First-principles data

Ta3Nb4Ir6 in R-3m by DFT-r2SCAN → volume 16 Å³/atom
2H-ScCuO2 by rigid-ion Morse (force field) → volume 13 Å³/atom; vs experimental value: volume 12.78 Å³/atom (11 K, diffraction)
NbPd2 in Immm, no. 71, -1.2% (001) biaxial strain by r2SCAN+SOC → volume 15 Å³/atom
Ag2CuAlSe4 in I-4, no. 82, uniaxial [001] strain of +3.6% by DFT-r2SCAN → volume 24 Å³/atom
InGa2BSb4 in R3m, no. 160 by r2SCAN+SOC → volume 28 Å³/atom
YZn4In in Cmmm, no. 65 by DFT-PBEsol → volume 18 Å³/atom
AlB2-type NbB2 in P6/mmm, no. 191 by DFT-PBEsol → volume 9 Å³/atom
alpha-W by PBEsol+SOC → volume 16 Å³/atom; vs experimental value: volume 15.85 Å³/atom (298 K, diffraction)